Calculated properties

Crystal, Space group, Functional, Result, experimental value
SrCuScSeS2, No. 63, r2SCAN shifted to the HSE06 gap, refractive index at 589 nm (along a) 2.84; refractive index at 589 nm (along b) 2.68; refractive index at 589 nm (along c) 2.95, -
IrBiP, No. 14, r2SCAN shifted to the HSE06 gap with spin–orbit coupling, refractive index at 589 nm (along b) 4.38; refractive index at 589 nm (at 51° from a) 4.60; refractive index at 589 nm (at 28° from c) 5.08, -
(ClF2)(AsF6), No. 15, r2SCAN+rVV10 shifted to the HSE06 gap, refractive index at 589 nm (at 51° from a) 1.40; refractive index at 589 nm (along b) 1.54; refractive index at 589 nm (at 28° from c) 1.60, -
ZnInMoF6, No. 149, r2SCAN+U shifted to the HSE06 gap, refractive index at 589 nm (across c) 1.72; refractive index at 589 nm (along c) 1.69, -
hexagonal GdH3, No. 165, r2SCAN shifted to the HSE06 gap, refractive index at 589 nm (across c) 2.97; refractive index at 589 nm (along c) 3.07, -
C9H11N3O2S, No. 2, r2SCAN+rVV10 shifted to the HSE06 gap, refractive index at 589 nm (at 45° from a) 1.58; refractive index at 589 nm (at 27° from b) 1.92; refractive index at 589 nm (at 42° from c) 2.55, -
Cs3Ce2AcS6, No. 12, r2SCAN+rVV10 shifted to the HSE06 gap, refractive index at 589 nm (perpendicular to the ab plane) 1.98; refractive index at 589 nm (along a) 2.05; refractive index at 589 nm (along b) 2.06, -
Tl2ThBr4Cl2, No. 12, r2SCAN+rVV10 shifted to the HSE06 gap, refractive index at 589 nm (at 51° from a) 2.04; refractive index at 589 nm (along b) 2.06; refractive index at 589 nm (at 13° from c) 2.09, -
LiCeCuS3, No. 11, r2SCAN shifted to the HSE06 gap, refractive index at 589 nm (along b) 2.57; refractive index at 589 nm (at 9° from c) 2.94; refractive index at 589 nm (nearly perpendicular to the bc plane) 3.01, -
C26H18N4, No. 2, r2SCAN+rVV10 shifted to the HSE06 gap, refractive index at 589 nm (at 22° from a) 1.63; refractive index at 589 nm (at 51° from c) 2.42; refractive index at 589 nm (at 40° from c) 3.33, -
CdP2, No. 14, r2SCAN shifted to the HSE06 gap, refractive index at 589 nm (along b) 3.15; refractive index at 589 nm (at 32° from c) 3.18; refractive index at 589 nm (at 44° from a) 3.25, "CdP2 (P43212): refractive index 3.422 (single crystal, at 632.8 nm, in the basal plane, 293 K)"
RbLiAc2O4, No. 63, r2SCAN shifted to the HSE06 gap, refractive index at 589 nm (along a) 1.89; refractive index at 589 nm (along b) 1.88; refractive index at 589 nm (along c) 1.88, -
V4O3F9, No. 1, r2SCAN+U shifted to the HSE06 gap, refractive index at 589 nm (at 47° from a) 1.67; refractive index at 589 nm (at 20° from c) 1.69; refractive index at 589 nm (at 45° from a) 2.28, -
Ca2H2(CN2), No. 164, r2SCAN shifted to the HSE06 gap, refractive index at 589 nm (across c) 1.74; refractive index at 589 nm (along c) 2.13, -
NaRuO(AsO4), No. 15, r2SCAN shifted to the HSE06 gap, refractive index at 589 nm (perpendicular to the bc plane) 2.05; refractive index at 589 nm (along b) 2.10; refractive index at 589 nm (along c) 4.00, -
VOF3, No. 1, r2SCAN+rVV10 shifted to the HSE06 gap, refractive index at 589 nm (at 44° from c) 1.80; refractive index at 589 nm (at 35° from b) 1.89; refractive index at 589 nm (at 34° from a) 1.99, -
C8H12N2O4S2Zn, No. 4, r2SCAN+rVV10 shifted to the HSE06 gap, refractive index at 589 nm (at 43° from c) 1.71; refractive index at 589 nm (along b) 1.72; refractive index at 589 nm (at 39° from a) 1.79, -
IrTe6Cl3, No. 167, r2SCAN+rVV10 shifted to the HSE06 gap, refractive index at 589 nm (across c) 3.76; refractive index at 589 nm (along c) 4.22, -
C14H16CdCl4N2, No. 14, r2SCAN+rVV10 shifted to the HSE06 gap, refractive index at 589 nm (nearly perpendicular to the ab plane) 1.72; refractive index at 589 nm (along b) 1.73; refractive index at 589 nm (at 3° from a) 2.21, -
C12H8N4Nd2O14, No. 15, r2SCAN+rVV10 shifted to the HSE06 gap, refractive index at 589 nm (at 8° from a) 1.59; refractive index at 589 nm (along b) 1.77; refractive index at 589 nm (nearly perpendicular to the ab plane) 1.83, -
Li4SmEr3Se8, No. 166, r2SCAN shifted to the HSE06 gap, refractive index at 589 nm (across c) 2.70; refractive index at 589 nm (along c) 2.55, -
scheelite-type YVO4, I41/a, r2SCAN shifted to the HSE06 gap, refractive index at 589 nm (across c) 2.26; refractive index at 589 nm (along c) 2.14, "YVO4 (I41/amd): refractive index 2.0027 (single crystal, at 587.56 nm, in the basal plane); YVO4 (zircon, I41/amd): refractive index 2.1554 (single crystal, at 1300 nm, along c)"
NaTbSeS, R3m, r2SCAN shifted to the HSE06 gap, refractive index at 589 nm (across c) 2.48; refractive index at 589 nm (along c) 2.31, -
Rb5CuP2, No. 194, r2SCAN+rVV10 shifted to the HSE06 gap, refractive index at 589 nm (across c) 2.84; refractive index at 589 nm (along c) 3.98, -
RbCdRhBr6, No. 149, r2SCAN+rVV10 shifted to the HSE06 gap, refractive index at 589 nm (across c) 2.05; refractive index at 589 nm (along c) 1.98, -
Ta12MoO33, No. 5, r2SCAN shifted to the HSE06 gap, refractive index at 589 nm (along b) 2.09; refractive index at 589 nm (at 21° from a) 2.13; refractive index at 589 nm (at 54° from c) 2.17, -
NaLiMoCl6, P-31c, r2SCAN+U shifted to the HSE06 gap, refractive index at 589 nm (across c) 1.99; refractive index at 589 nm (along c) 2.19, -
Ba(OH)Br, P63mc, r2SCAN shifted to the HSE06 gap, refractive index at 589 nm (across c) 1.72; refractive index at 589 nm (along c) 1.73, -
C18H13NO4, No. 2, r2SCAN+rVV10 shifted to the HSE06 gap, refractive index at 589 nm (at 36° from a) 1.70; refractive index at 589 nm (at 26° from c) 1.84; refractive index at 589 nm (at 38° from b) 2.05, -
ZrSe2, P63/mmc, r2SCAN+rVV10 shifted to the HSE06 gap, refractive index at 589 nm (across c) 4.35; refractive index at 589 nm (along c) 2.70, -
Rb3Th2NpN6, No. 12, r2SCAN shifted to the HSE06 gap with spin–orbit coupling, refractive index at 589 nm (perpendicular to the ab plane) 2.30; refractive index at 589 nm (along a) 2.88; refractive index at 589 nm (along b) 2.88, -
perovskite BiRhO3, -, r2SCAN shifted to the HSE06 gap, refractive index at 589 nm (along a) 4.23; refractive index at 589 nm (along b) 3.64; refractive index at 589 nm (along c) 3.74, -